{"compound": "rhombohedral Ga7Te10", "space_group": "No. 155", "system": "pressure: 4 GPa", "method": "DFT (r2SCAN)", "mean electron mass [electron masses]": 0.37}
{"compound": "tetragonal SnSiGe2", "space_group": "No. 115", "method": "DFT (PBEsol)", "volume [Å³ per atom]": 24.7}
{"compound": "monoclinic Nb4AsP3", "space_group": "No. 5", "system": "+1% [010] uniaxial strain", "method": "DFT (PBEsol)", "remark": "doubtful", "density of states within about 0.2 eV of the Fermi level [states/eV per atom]": 0.123}
{"compound": "monoclinic Na2H3CO4F", "space_group": "No. 11", "system": "(010) biaxial strain, ε∥ = +2%, ε⊥ = 0", "method": "DFT (PBEsol)", "energy relative to the unstrained cell [meV/atom]": 2.288, "mean in-plane stress, positive in tension [GPa]": 2.062}
{"compound": "monoclinic Al5Ru3Mo3", "space_group": "No. 8", "system": "biaxially strained by -1.2% in the (001) plane", "method": "PET-OMat-S (machine-learned potential)", "volume [Å³ per atom]": 14.7}
{"compound": "tetragonal Al2YLuO6", "space_group": "No. 123", "method": "DFT (PBEsol)", "calculated band gap [eV]": 2.88}
{"compound": "Mg2CdZnO4", "space_group": "P4mm", "system": "P4mm order with 29% unlike pairs", "method": "PBE0@PBE", "calculated band gap [eV]": 2.49}
{"compound": "trigonal Pt3Se4Te2", "space_group": "No. 164", "system": "P-3m1-type order, 33% pairs of dissimilar atoms", "method": "PBE+D3(BJ)", "volume [Å³ per atom]": 21.1}
{"compound": "tetragonal Al2FeLa3O9", "space_group": "No. 123", "method": "WC", "remark": "doubtful", "largest spin moment on one atom [μB]": 2.119}
{"compound": "smithsonite (zinc carbonate)", "system": "+1.5% [1-100] uniaxial strain", "method": "DFT (PBEsol)", "volume [Å³ per atom]": 9.4, "experimental value": "unstrained ZnCO3 (R-3c): volume 9.39 Å³/atom (diffraction)"}
{"compound": "monoclinic PtHfS4", "space_group": "No. 10", "system": "biaxially strained by +0.75% in the (100) plane", "method": "HSE03", "calculated band gap [eV]": 1.14}
{"compound": "hexagonal AlGaN2", "space_group": "No. 187", "method": "DFT (PBEsol)", "remark": "without LO-TO splitting", "top optical phonon [cm⁻¹]": 671}
{"compound": "vacancy-ordered double perovskite cesium hexachloroplumbate(IV)", "method": "DFT (PBE)", "lattice constant a [Å]": 10.82, "density [g/cm³]": 3.600, "mean distance to the nearest neighbour [Å]": 2.852, "shortest distance from Cl to its first shell of neighbours [Å]": 2.573, "longest distance from Cl to its first shell of neighbours [Å]": 2.573, "experimental value": "a = 10.44 Å (K2PtCl6 type (J1_1))"}
{"compound": "Pb2GeS3", "space_group": "P3m1", "method": "DFT (PBE)", "volume [Å³ per atom]": 24.9}
{"compound": "hexagonal MoRu4NbC6", "space_group": "No. 187", "system": "+4.5% [0001] uniaxial strain", "method": "DFT (PBEsol)", "calculated band gap [eV]": 0.00}
{"compound": "orthorhombic Sn4Pt", "space_group": "No. 68", "method": "DFT (PBE)", "density of states within about 0.2 eV of the Fermi level [states/eV per atom]": 0.343}